With DFT-PBEsol, we obtain for GaInP2 in #166 a frequency of the lowest Γ-point optical mode (negative values denote imaginary frequencies) of 113.1 1/cm.

Calculations on fluorite-type Al2Au with PET-OMAD-S (machine-learned potential) yield a frequency of the lowest Γ-point optical mode (negative values denote imaginary frequencies) of 221.5 1/cm.

With PET-OMAD-S (machine-learned potential), we obtain for Al2InN6Sc3 in #156 a frequency of the lowest Γ-point optical mode (negative values denote imaginary frequencies) of 90.62 1/cm.

With DFT-PBE, we obtain for tetragonal BaTiO3 in P4mm (-3% uniaxial strain along [001]) a frequency of the lowest Γ-point optical mode (negative values denote imaginary frequencies) of -184.7 1/cm, a direction-averaged optical dielectric constant of 6.076, a direction-averaged n(0) of 2.465 and a signed birefringence (n_ε − n_ω) of -0.177. As measured, unstrained BaTiO3 (P4mm) has a refractive index of 2.4 (average) and a size of the birefringence of 0.07 (single crystal). As measured, unstrained BaTiO3 (tetragonal perovskite, P4mm) has an electronic permittivity of 5.3 (single crystal, ellipsometry).

With PET-MAD-S 1.6+D3(BJ) (machine-learned potential), we obtain for Cd4TeS3 in P-43m (+0.8% uniaxial strain along [111]) a frequency of the lowest Γ-point optical mode (negative values denote imaginary frequencies) of 43.15 1/cm.

With PBE+D3(BJ), we obtain for 2H-lead iodide a frequency of the lowest Γ-point optical mode (negative values denote imaginary frequencies) of 61.24 1/cm, a direction-averaged optical dielectric constant of 6.270 and a direction-averaged n(0) of 2.504. Experimentally, PbI2 (P-3m1) has an electronic permittivity of 5.9 (along c, infrared reflectivity) and a refractive index of 2.7.

Calculations on delta-yttrium dihydride in #225 with DFT (r2SCAN) yield a frequency of the lowest Γ-point optical mode (negative values denote imaginary frequencies) of 927.0 1/cm.

Calculations on CdHg2Te5Zn2 in #44 (+1.5% uniaxial strain along [100]) with DFT (r2SCAN) yield a frequency of the lowest Γ-point optical mode (negative values denote imaginary frequencies) of 15.71 1/cm.

Calculations on PbSnO3 (lead metastannate) in #99 with WC yield a frequency of the lowest Γ-point optical mode (negative values denote imaginary frequencies) of -34.61 1/cm.

Calculations on an atomically thin sheet of MoSeTe with optB88-vdW yield a frequency of the lowest Γ-point optical mode (negative values denote imaginary frequencies) of 130.8 1/cm.

Calculations on cubic titanium carbide (+2% uniaxial strain along [001], other dimensions held) with GFN1-xTB (tight binding) yield a frequency of the lowest Γ-point optical mode (negative values denote imaginary frequencies) of 322.2 1/cm.

With MACE-MPA-0 (machine-learned potential), we obtain for HfO8SiZr2 in #21 a frequency of the lowest Γ-point optical mode (negative values denote imaginary frequencies) of 88.30 1/cm.